ordered Cd0.25Hg0.75Te in R3m, No. 160, at 2 GPa / PET-MAD-S 1.6 (machine-learned potential) (remark: without LO-TO splitting) / highest Γ-point phonon frequency: 157 1/cm
Zn2Fe in Cmcm, No. 63 / SevenNet-0 (machine-learned potential) (remark: doubtful: it relaxed to a cell whose proportions differ from the given one's by over 8%; without LO-TO splitting) / highest Γ-point phonon frequency: 224 1/cm
AlB5N6 in P3m1, No. 156, +0.75% biaxial strain in the (0001) plane / PBEsol (remark: without LO-TO splitting) / highest Γ-point phonon frequency: 1241 1/cm
half-Heusler PtHfGe / PBEsol (remark: without LO-TO splitting) / highest Γ-point phonon frequency: 184 1/cm
B4PNSb2 in R3m, No. 160 / r2SCAN (remark: without LO-TO splitting) / highest Γ-point phonon frequency: 962 1/cm
CuAu2NiIn in P3m1, on the lattice of CuAu2AgIn / SevenNet-0 (machine-learned potential) (remark: without LO-TO splitting) / highest Γ-point phonon frequency: 165 1/cm
HfSn2GeO8 in P2/m / PBEsol (remark: without LO-TO splitting) / highest Γ-point phonon frequency: 773 1/cm
tetragonal SiS2 in I-42d, +1.6% biaxial strain in the (110) plane / r2SCAN (remark: without LO-TO splitting) / highest Γ-point phonon frequency: 542 1/cm; vs experimental value: unstrained SiS2 (bulk chain structure of edge-sharing tetrahedra, Ibam): highest zone-centre phonon = 630 cm⁻¹ (Raman)
HfZr3N4 in Pmmm / r2SCAN (remark: without LO-TO splitting) / highest Γ-point phonon frequency: 524 1/cm
Al2S3 in Imm2 / PBEsol (remark: without LO-TO splitting) / highest Γ-point phonon frequency: 496 1/cm
Al2YSc2N5 in R3m, No. 160, +3% biaxial strain in the (0001) plane, other dimensions held / r2SCAN (remark: without LO-TO splitting) / highest Γ-point phonon frequency: 673 1/cm
Ce3FeN in Pm-3m / MACE-MPA-0 (machine-learned potential) (remark: not the ground state; without LO-TO splitting) / highest Γ-point phonon frequency: 344 1/cm
CuZnIn in F-43m, on the lattice of PtZnIn / SG4 (remark: without LO-TO splitting) / highest Γ-point phonon frequency: 155 1/cm
Ti2In in P63/mmc / LDA (remark: without LO-TO splitting) / highest Γ-point phonon frequency: 280 1/cm
HgBeGeS4 in I-4, No. 82 / PBEsol (remark: without LO-TO splitting) / highest Γ-point phonon frequency: 548 1/cm
TaTlRa2O6 in Fm-3m, No. 225 / AM05 (remark: without LO-TO splitting) / highest Γ-point phonon frequency: 765 1/cm
Mg3BN3 in P4/mmm, -2% biaxial strain in the (001) plane / PBEsol (remark: without LO-TO splitting) / highest Γ-point phonon frequency: 1759 1/cm
zirconium disulphide in R-3m, No. 166, +1% biaxial strain in the (0001) plane / r2SCAN+D3(BJ) (remark: without LO-TO splitting) / highest Γ-point phonon frequency: 345 1/cm; vs experimental value: unstrained ZrS2 (1T trigonal, P-3m1): highest zone-centre phonon = 334 cm⁻¹ (300 K, micro-Raman spectroscopy)
Sc2Te in I4/mmm, No. 139 / HSE06 (remark: without LO-TO splitting) / highest Γ-point phonon frequency: 303 1/cm
Au2N2C2SO in Pm, No. 6, on the lattice of Ag2N2C2SO / MACE-MPA-0+D3(BJ) (machine-learned potential) (remark: doubtful: it relaxed to a cell whose proportions differ from the given one's by over 8%; without LO-TO splitting) / highest Γ-point phonon frequency: 2229 1/cm
Zn4MoTi in P4/mmm, No. 123 / MACE-MPA-0 (machine-learned potential) (remark: doubtful: it relaxed to a cell whose proportions differ from the given one's by over 8%; without LO-TO splitting) / highest Γ-point phonon frequency: 208 1/cm
Ga4BP4Sb in R3m, No. 160, at 3 GPa / PBEsol (remark: without LO-TO splitting) / highest Γ-point phonon frequency: 561 1/cm
ordered HgSe0.25Te0.75 in P3m1, No. 156, on the lattice of Hg4STe3 / r2SCAN (remark: without LO-TO splitting) / highest Γ-point phonon frequency: 165 1/cm
ordered Ca0.5Sr1.5Zn in P4mm, No. 99 / PBEsol (remark: without LO-TO splitting) / highest Γ-point phonon frequency: 154 1/cm